When NiPtSi (P4/nmm, tetragonal) is calculated with DFT-r2SCAN, the power reflection coefficient at 589 nm is 50.76 %, the real part of the complex refractive index at 589 nm is 3.294, the imaginary refractive index (589 nm) is 2.885, the real part of the complex refractive index at 193 nm is 1.884 and the imaginary refractive index (193 nm) is 1.951.
When GeSSe (C2/m, monoclinic) is calculated with r²SCAN+D3(BJ), the average volume per atom is 27.5 A^3/atom.
When CaLaCu₂Ge₄ (Amm2, orthorhombic) is calculated with PET-OMat-S (machine-learned potential), the bulk modulus B is 72 GPa.
When Ba₄Pt₂CuAu (R3m, rhombohedral) ((2,2) superlattice) is calculated with rVV10, the density of states within about 0.4 eV of the Fermi energy is 0.732 states/eV per atom.
When Li2Lu2Pd2SiGe (P3m1) (3 + 3 superlattice) is calculated with DFT-PBEsol, the average volume per atom is 15.8 A^3/atom.
When Ba₃Sr₃Sn₂O₂ (R-3m, rhombohedral) ((1,1) superlattice) is calculated with DFT (LDA), the E_form is -1.80 eV/atom.
We ran DFT-r2SCAN on scheelite-type BaWO₄ (remark: doubtful) and found that its electron effective mass m* is 1.72 m0.
We ran HISS+SOC on SrAlBi2 (P4/mmm) and found that its average volume per atom is 29.8 A^3/atom.
When WFePt2 (P4/mmm) is calculated with AM05 (remark: doubtful: it includes the strain energy of another functional's geometry), the E_form is -0.22 eV/atom.
We ran DFT-r2SCAN on Ta₃Sb (Pm-3n, cubic) and found that its density is 15.08 g/cm^3, its mean distance to the closest neighbouring atom is 2.713 Å, its length of lattice vector a is 5.270 Å and its Sb–neighbour distance averaged over the 12 closest atoms is 2.946 Å. Measurements on it find a = 5.265 Å (diffraction).
When Zn₂SiGeP₄ (Pc, monoclinic) ((2,2) superlattice) is calculated with DFT-PBEsol, the average volume per atom is 19.4 A^3/atom.
When AlGaN2 (P3m1) (1 + 1 superlattice) is calculated with DFT-PBEsol (remark: doubtful: two programs disagree under PBEsol), the directionally averaged hole effective mass (harmonic mean) is 0.686 m0.
We ran DFT-PBEsol on TaFe2Ni2Zn (P-4m2) (2 + 2 superlattice) and found that its density is 11.06 g/cm^3, its mean distance to the closest neighbouring atom is 2.436 Å, its length of lattice vector a is 4.643 Å, its cell parameter along the c axis is 6.623 Å, its Fe–neighbour distance averaged over the 6 closest atoms is 2.319 Å and its Ni–neighbour distance averaged over the 6 closest atoms is 2.338 Å.
When Nb₂Ti₂MoWCo₂ (P4mm, tetragonal) ((1,1) superlattice) is calculated with DFT-PBEsol, the average volume per atom is 14.6 A^3/atom.
When NbMoAs2 (Pc) (2 + 2 superlattice) is calculated with WC (remark: doubtful: it includes the strain energy of another functional's geometry), the E_form is -0.46 eV/atom.
When C54 TiGe₂ is calculated with PET-OMAD-S (machine-learned potential), the average volume per atom is 15.5 A^3/atom. Experiment gives it a volume of 15.97 Å³/atom (diffraction).
We ran SevenNet-l3i5 (machine-learned potential) on delafossite CuGaO2 (R-3m) and found that its average volume per atom is 11.4 A^3/atom. When it is measured, the volume is 11.32 Å³/atom (diffraction).
We ran DFT-PBEsol on ZrTiIr₄Cu₂ (P4/mmm, tetragonal) ((1,1) superlattice) (remark: doubtful: the average over energy may be far from the value at the Fermi level itself, and can even change the other way) and found that its density of states within about 0.4 eV of the Fermi energy is 0.702 states/eV per atom.
We ran DFT-r2SCAN on TaCu₂Pd (Pmmn, orthorhombic) and found that its density of states within about 0.4 eV of the Fermi energy is 0.459 states/eV per atom.
We ran DFT-HSE06 on Sr₂GaNbO₆ (Fm-3m, cubic) and found that its calculated E_gap is 4.96 eV. Experiment gives Sr2GaNbO6 (I4/m) a band gap of 3.8 eV (powder, diffuse reflectance).
We ran SevenNet-l3i5 (machine-learned potential) on a 2D slab of Ni₂AsSe₂ (remark: doubtful: it includes the strain energy of another functional's geometry) and found that its E_form is -0.29 eV/atom.
We ran DFT-r2SCAN on NiSiGe (P4/mmm, tetragonal) ((2,2) superlattice) and found that its density of states within about 0.4 eV of the Fermi energy is 0.290 states/eV per atom, its G_VRH is 42.86 GPa, its VRH-averaged elastic modulus E is 116.5 GPa, its νH is 0.359, its longitudinal acoustic velocity (polycrystalline average) is 5.593 km s⁻¹ and its transverse sound velocity vt of the polycrystalline aggregate is 2.624 km s⁻¹.
We ran DFT-HSE06 on chalcopyrite AgAlS₂ and found that its E_form is -0.89 eV/atom.
We ran PET-OMat-S (machine-learned potential) on Sc4Mn2Fe2Si3Ge (Pm) (4 + 4 superlattice) and found that its average volume per atom is 15.6 A^3/atom.
When MnFeNi₄GaSi (P4/mmm, tetragonal) ((3,3) superlattice) is calculated with DFT-PBEsol, the net magnetization is 0.87 μB per atom.
When MnCrB₂ (I-4m2, tetragonal) ((1,1) superlattice) is calculated with DFT-PBEsol, the net magnetization is 0.37 μB per atom.
We ran MS1 on TiWSi₂O₈ (Pmm2, orthorhombic) ((2,2) superlattice) and found that its net magnetization is 0.02 μB per atom.
When Sc6In2CN (P4/mmm) (1 + 1 superlattice) is calculated with DFT-PBEsol, the average volume per atom is 17.8 A^3/atom.
We ran DFT-r2SCAN on CdZn2Bi2 (P-3m1) and found that its density of states within about 0.4 eV of the Fermi energy is 0.303 states/eV per atom.
We ran PET-OMat-S (machine-learned potential) on La₂Ce₂Au₃Ga (Pmm2, orthorhombic) ((1,1) superlattice) and found that its G_VRH is 9.15 GPa, its VRH-averaged elastic modulus E is 25.92 GPa, its highest Gamma-point phonon wavenumber of the calculated cell is 142.2 1/cm, its νH is 0.417, its longitudinal acoustic velocity (polycrystalline average) is 2.619 km s⁻¹ and its transverse sound velocity vt of the polycrystalline aggregate is 0.990 km s⁻¹.
When Y₂AlSn₂ (Immm, orthorhombic) is calculated with r²SCAN+D3(BJ), the density of states within about 0.4 eV of the Fermi energy is 0.488 states/eV per atom.
We ran DFT-PBEsol on NdPt₂Si₂ (I4/mmm, tetragonal) and found that its density of states within about 0.4 eV of the Fermi energy is 1.691 states/eV per atom, its spin polarization ratio near the Fermi energy is 60.54 % and its maximum spin magnetic moment on a single atom is 2.994 Bohr magnetons.